crystal; symmetry; functional; calculated band-gap energy [eV]; observed
Th2N2Te; #139; hybrid DFT (HSE06); 2.4; -
pyrite-type OsS2; Pa-3; hybrid DFT (HSE06); 1.1; optical gap = 2.0 eV (298 K)
LiAlW2N4; #164; DD-r²SCANH with spin-orbit coupling; 0.9; -
Ta3Mo3BeSn2; P-62m; DFT (r2SCAN); 0.0; -
NaLiF2; #160; hybrid DFT (HSE06); 8.6; -
calcium dicarbide; #71; r²SCAN+rVV10; 0.0; -
SrAlSiH; P3m1; DFT (r2SCAN); 0.9; optical gap = 0.63 eV (at an unstated temperature, by optical absorption)
Sc2Ga5Sn; #123; DFT (r2SCAN); 0.0; -
strontium thiocyanate; #115; DD-r²SCANH with spin-orbit coupling; 6.0; -
CsSc(CO3)2; #166; hybrid DFT (HSE06); 5.1; -
Ag2WS4; I-42m; hybrid DFT (HSE06); 2.1; -
RuIrInSn3; #160; DFT (r2SCAN); 0.0; -
Pb4TeBr6; #8; r²SCAN+rVV10; 2.0; -
SrBiAlO4; #8; an optimally tuned hybrid with spin-orbit coupling; 4.0; -
PaOs2; #122; DFT (r2SCAN); 0.0; -
NiAs-type MgS; P63/mmc; hybrid DFT (HSE06); 4.5; -
Ba3ZrO5; #38; hybrid DFT (HSE06); 4.2; -
Re3BeAlSi4; I4mm; DFT (r2SCAN); 0.0; -
HgNiBr4; #166; hybrid DFT (HSE06); 3.1; -
GaAl4Sb5O20; #65; DD-r²SCANH with spin-orbit coupling; 5.0; -
HCN; Imm2; hybrid DFT (HSE06); 7.8; -
BaPb2F6; Immm; hybrid DFT (HSE06); 5.8; -
CsHf(OH)5; #8; hybrid DFT (HSE06); 6.4; -
dilithium peroxide; #2; DFT (r2SCAN); 2.7; Li2O2 (P63/mmc): optical gap = 3.0 eV (powder, 295 K, UV/Vis diffuse reflectance)